Computed values

compound	space group	system	measured	functional	result
Zr₂Hf₂CN₃	C2/m	-	-	DFT-PBE	lattice parameter a 5.633 angstrom; lattice constant b 3.250 angstrom; length of lattice vector c 10.79 angstrom; density 10.13 g/cm³; mean nearest-neighbour distance 2.272 angstrom; average distance d_avg from C to the 6 nearest atoms 2.294 angstrom
perovskite-type Rh₃LaB	-	oxygen incorporated on the boron sublattice (OB), 25% O doping	-	DFT-r2SCAN	lattice parameter a 4.269 angstrom; average distance from the dopant site to its 6 nearest neighbors 2.182 angstrom; ΔV_atom/V_atom 0.770 %
HAl₅O₈	P6₃mc	-	a = 5.575, c = 8.761 Å (tohdite, powder)	DFT-r2SCAN	lattice parameter a 5.577 angstrom; length of lattice vector c 8.762 angstrom
MnLaSi₂	Cmcm	-	a = 4.191, b = 17.68, c = 4.073 Å (293 K, diffraction, on the paper's own axes)	DFT-PBE	lattice parameter a 4.159 angstrom; lattice constant b 17.72 angstrom; length of lattice vector c 4.028 angstrom; density 5.595 g/cm³; mean nearest-neighbour distance 2.565 angstrom; shortest interatomic distance d_min 2.371 angstrom
ZnO	P42/mnm	In substituting for Zn, 1 in 16	-	DFT-PBEsol	lattice parameter a 5.574 angstrom; length of lattice vector c 3.275 angstrom; average distance from the dopant site to its 4 nearest neighbors 2.090 angstrom; ΔV_atom/V_atom 2.516 %
Zn₃CdS₃Se	Pm	+1% biaxial strain in the (001) plane, indexed on the ordered cell	-	DFT-PBEsol	lattice parameter a 6.501 angstrom; lattice constant b 3.942 angstrom; length of lattice vector c 6.729 angstrom
TiSiC₂	P3m1	indium incorporated on the titanium sublattice (InTi) (site 3 of 3), on 1 of 9 sublattice sites	-	DFT-r2SCAN	lattice parameter a 3.197 angstrom; length of lattice vector c 16.09 angstrom; average distance from the dopant site to its 4 nearest neighbors 2.200 angstrom; ΔV_atom/V_atom 1.317 %
GaIn₄P₃As₂	P1	-	-	DFT-PBE	lattice parameter a 4.206 angstrom; lattice constant b 7.303 angstrom; length of lattice vector c 9.420 angstrom; density 4.849 g/cm³; mean nearest-neighbour distance 2.536 angstrom; average distance d_avg from Ga to the 4 nearest atoms 2.478 angstrom
InAlCTe	R3m	-	-	DFT-PBEsol	lattice parameter a 3.576 angstrom; length of lattice vector c 21.87 angstrom
Sn3S2Se4	Cm	-	-	r2SCAN+D3(BJ)	lattice parameter a 13.91 angstrom; lattice constant b 3.772 angstrom; length of lattice vector c 8.970 angstrom; density 5.387 g/cm³; mean nearest-neighbour distance 2.640 angstrom; conventional unit cell angle β 105.3 °
In4AsP3	P-43m	-	-	DFT-PBE	lattice parameter a 6.014 angstrom; density 4.787 g/cm³; mean nearest-neighbour distance 2.597 angstrom; average distance d_avg from P to the 4 nearest atoms 2.590 angstrom
SnMgAs₂	R3m	-	-	DFT-PBE	lattice parameter a 4.336 angstrom; length of lattice vector c 21.05 angstrom; density 4.255 g/cm³; mean nearest-neighbour distance 2.612 angstrom; shortest interatomic distance d_min 2.564 angstrom
Sn₃TiS₃Se₅	P3m1	gallium incorporated on the tin sublattice (GaSn) (site 1 of 3), on 1 of 9 sublattice sites	-	PBE+D3(BJ)	lattice parameter a 3.683 angstrom; length of lattice vector c 23.34 angstrom; average distance from the dopant site to its 6 nearest neighbors 2.558 angstrom; ΔV_atom/V_atom -2.213 %
WTaS₄	-	niobium incorporated on the tantalum sublattice (NbTa) in a sheet, on 1 of 6 sublattice sites	-	DFT-PBEsol	lattice parameter a 3.232 angstrom; lattice constant b 5.613 angstrom; thickness excluding van der Waals radii 3.124 angstrom; average distance from the dopant site to its 6 nearest neighbors 2.447 angstrom; relative change in area per atom 0.025 %
SnSe2	I-42d	-	-	DFT-PBE	lattice parameter a 6.300 angstrom; length of lattice vector c 10.46 angstrom
TaMoS₄	P6̄m2	antimony incorporated on the sulfur sublattice (SbS) (next to 3 Ta), on 1 of 16 sublattice sites	-	PBE+D3(BJ)	lattice parameter a 3.197 angstrom; length of lattice vector c 12.41 angstrom; average distance from the dopant site to its 3 nearest neighbors 2.921 angstrom; ΔV_atom/V_atom 1.434 %
ZrGeO₄	F222	phosphorus incorporated on the oxygen sublattice (PO) (5-fold site), with 5% phosphorus and +1.5% equibiaxial strain parallel to (110) in the ordered crystal's frame	-	DFT (LDA)	lattice parameter a 5.399 angstrom; lattice constant b 5.437 angstrom; length of lattice vector c 10.35 angstrom; average distance from the dopant site to its 5 nearest neighbors 2.471 angstrom; ΔV_atom/V_atom 2.963 %
chalcopyrite GaCuTe₂	-	-	a = 6.013, c = 11.93 Å (chalcopyrite, 298 K), density = 5.95 g/cm³ (chalcopyrite, 298 K)	DFT-PBEsol	lattice parameter a 5.988 angstrom; length of lattice vector c 11.96 angstrom; density 6.017 g/cm³; mean nearest-neighbour distance 2.567 angstrom; shortest interatomic distance d_min 2.542 angstrom
AlB₃P₂Sb₂	Cmm2	-	-	DFT-r2SCAN	lattice parameter a 7.164 angstrom; lattice constant b 7.323 angstrom; length of lattice vector c 5.197 angstrom
galena (PbS)	Fm3̄m	-	a = 5.95 Å (rock salt), density = 7.5973 g/cm³ (cubic)	DFT-PBE	lattice parameter a 6.006 angstrom; density 7.334 g/cm³; mean nearest-neighbour distance 3.003 angstrom; average distance d_avg from S to the 6 nearest atoms 3.003 angstrom
cubic Na₃SbSe₄	-	-	a = 7.501 Å (diffraction)	DFT-PBEsol	lattice parameter a 7.407 angstrom; density 4.141 g/cm³; mean nearest-neighbour distance 2.705 angstrom; shortest interatomic distance d_min 2.501 angstrom
Ga₂In₂Se₃Te	P3m1	-	-	PBE+D3(BJ)	lattice parameter a 3.966 angstrom; length of lattice vector c 16.57 angstrom
Sn₂TiSSe₅	Cm	-	-	PBE+D3(BJ)	lattice parameter a 13.30 angstrom; lattice constant b 3.696 angstrom; length of lattice vector c 8.861 angstrom
zinc blende ZnS	F4̄3m	-	a = 5.406 Å (zincblende)	DFT-r2SCAN	lattice parameter a 5.385 angstrom